DFT results

Measurements on MnHg (Pm-3m) find a volume of 18.21 Å³/atom (diffraction). MACE-MPA-0 (machine-learned potential) gives CsCl-type MnHg (Pm-3m, #221) a volume per atom of 18.3 Å³/atom.

PET-OMAD-S (machine-learned potential) gives TaMo3N4 (C2/m, #12) an arithmetic mean of the Voigt and Reuss shear moduli of 204.2 GPa and a Hill-averaged Young's modulus of 508.8 GPa.

DFT-LDA predicts that Co2PF (R-3m, #166) (under 6 GPa pressure) has a volume per atom of 9.5 Å³/atom.

DFT (PBE) predicts that B2 PdMn (Pm-3m, #221) has a total magnetic moment per atom of 0.00 μB per atom.

DFT (PBE) predicts that CeIrSi3 (I4mm, #107) has a highest spin magnetic moment among all atomic sites of 0.420 μB.

Experiment gives Pt (Fm-3m) a volume of 15.09 Å³/atom (diffraction). GFN1-xTB (tight binding) predicts that platinum (Pt) has a volume per atom of 17.3 Å³/atom.

PET-OMat-S (machine-learned potential) predicts that thortveitite-type Mg2As2O7 (C2/m) (-1.5% biaxial strain in the (010) plane) has an energy relative to the unstrained structure of 2.633 meV/atom and a mean in-plane normal stress in the tension-positive convention of -2.308 GPa.

r2SCAN meta-GGA gives Cd7Sn (P4/mmm, #123) (shear strain of +1.5% between the [001] and [100] directions) (remark: doubtful) an energy relative to the unstrained structure of -0.316 meV/atom.

r2SCAN meta-GGA gives aluminum antimonide (AlSb) (Pmmn, #59) (remark: doubtful) an electronic density of states near the Fermi level (within about 0.4 eV) of 0.472 states/eV per atom.

HSE06@PBE predicts that InAlSb2 (R3m, #160) has a theoretical band-gap energy of 0.78 eV.

In the lab, unstrained CrN (Fm-3m) shows a volume of 8.92 Å³/atom (diffraction). DFT (PBEsol) gives chromium nitride (CrN) (I4/mmm, #139) ((001) plane strained biaxially by -3%) a volume per atom of 8.0 Å³/atom.

DFT (PBEsol) predicts that Ag3CuNi2Sn2 (P-4m2, #115) ((001) plane strained biaxially by -0.8%) has a lattice strain Δd/d_0 of the (001) planes of 1.192 %.

r2SCAN meta-GGA predicts that VBGe2 (P3m1, #156) (remark: without LO-TO splitting) has an ω_max(Γ) of 515 cm^-1.

PET-OMat-S (machine-learned potential) gives Ba4OBr6 (P63mc, #186) (-1.5% uniaxial strain parallel to [0001]) a volume per atom of 34.9 Å³/atom.

DFT (PBEsol) predicts that Ba2ZrPbO6 (P4/mmm, #123) (+2% uniaxial strain parallel to [001]) has a theoretical band-gap energy of 0.37 eV.

PBE+D3 predicts that InAlO3 (R3c) (+1.5% biaxial strain in the (11-20) plane) has an energy relative to the unstrained structure of 4.143 meV/atom and a mean in-plane normal stress in the tension-positive convention of 4.474 GPa.

r2SCAN+D3(BJ) gives ScCu2InO4 (P-3m1, #164) an incompressibility of 148 GPa.

DFT (PBE) gives Rb2ClBr (P4/mmm, #123) a static relative permittivity of 9.6.

DFT (PBEsol) predicts that TaVO5 (P2/m, #10) (under 15 GPa pressure) has a m_h* (harmonic average over directions) of 2.051 mₑ.

Measurements on GaP (P63mc) find a band gap of 2.19 eV (nanostructure, film, 10 K, photoluminescence excitation). vdW-DF-cx gives wurtzite GaP (P63mc) a theoretical direct gap E_g,dir of 1.286 eV.

Measurements on AgIn2 (C16, I4/mcm) at ambient pressure find a band gap of 0 eV (a metal, no gap). DFT-LDA gives AgIn2 (R3m, #160) (under 0.5 GPa pressure) a theoretical band-gap energy of 0.00 eV.

HSE06@PBE predicts that CdZnTe2 (P-4m2, #115) has a theoretical direct gap E_g,dir of 1.454 eV.

As measured, Ga2O3 (R-3c) has a bulk modulus of 220 GPa (powder, synchrotron X-ray diffraction in a diamond-anvil cell). SevenNet-0+D3(BJ) (machine-learned potential) gives corundum-type gallium oxide an incompressibility of 212 GPa.

GLLB-SC predicts that B3NP2 (Imm2, #44) ((100) plane strained biaxially by +2%) has a m_h* (harmonic average over directions) of 0.300 mₑ.